Simulation summary

compound  symmetry  case  method  remark  result  measured
triclinic HfSnSe4  P-1  ordered P-1 structure with 58% unlike-atom pairs  r2SCAN+D3(BJ)  -  energy per atom referenced to the C2/m atomic arrangement -10.33 meV per atom  -
hexagonal Ni6ZnPb  P-6m2  -  MACE-MPA-0 (machine-learned potential)  -  elastic stiffness constant C44 53.02 GPa; Poisson's ratio (Voigt–Reuss–Hill average) 0.335; longitudinal wave speed c_L in a polycrystal 4.675 km/s; polycrystalline shear wave velocity 2.328 km/s; elastic-constant Debye temperature T_D 333.4 K  -
Mg5Hg2Se7  R3m  -  PBEsol+D3  -  reciprocal of the direction-averaged inverse hole effective mass 0.263 m₀  -
triclinic Si3Ge5O16  P1  pressurized to 1.5 GPa  HSE12  -  theoretical E_g^dir 6.751 eV  -
HfV2NiSi2  R-3m  -  PBEsol  -  formation energy from the elements -0.09 eV per atom  -
L10 TiRh  -  biaxially strained by +2% in the (001) plane  HSEsol  -  D(E) averaged from about 0.2 eV below to about 0.2 eV above E_F 0.790 states/eV per atom; average Fermi velocity 5.498 10⁵ m/s  -
C8H5FN2O6  P-1  -  rVV10  without LO-TO splitting  ω_max(Γ) 3145 cm-1  -
TiRuNi3Al3  Amm2  -  r²SCAN  -  cell length a 4.152 angstrom; lattice constant b 8.418 angstrom; cell length c 5.750 angstrom; mass density 6.708 g cm⁻³; mean nearest-neighbour distance 2.514 angstrom; shortest Ti–neighbor distance in the first coordination shell 2.527 angstrom  -
monoclinic AgAuBr4  C2/m  -  r2SCAN+D3(BJ)  doubtful: the gap is so narrow that the bands may be inverted  reciprocal of the direction-averaged inverse hole effective mass 0.832 m₀  -
CdSr2MnO5  Immm  -  vdW-DF2  not the ground state  maximum site-projected spin moment 2.596 μ_B  -
güggenite (MgCu2O3)  -  -  r²SCAN  -  V/N 9.9 Å^3/atom  volume 9.94 Å³/atom (diffraction)
monoclinic C4H6  C2/m  -2.25% (001) biaxial strain, out-of-plane dimension fixed  HSE06+BSE  -  E_B of the lowest-lying direct exciton 2.046 eV; spectral position of the lowest-energy bright exciton 4.397 eV; n_BSE(589 nm) 1.771  -
cubic Pt7Ni  Fm-3m  -  HSE06  doubtful  Hill shear modulus 83.15 GPa; modulus of elasticity (Hill average) 226.9 GPa; elastic stiffness constant C11 350.7 GPa; elastic stiffness constant C12 242.5 GPa; elastic stiffness constant C44 110.9 GPa; Poisson's ratio (Voigt–Reuss–Hill average) 0.364  -
Co5Pd  P-3m1  -  PBEsol  -  formation energy from the elements 0.09 eV per atom  -
rhombohedral tungsten hexachloride  R-3  pressurized to 4.5 GPa  r2SCAN+rVV10  -  theoretical E_gap 1.45 eV  -
monoclinic RhCo6  C2/m  biaxially strained by +0.5% in the (001) plane  r²SCAN  -  V/N 11.5 Å^3/atom  -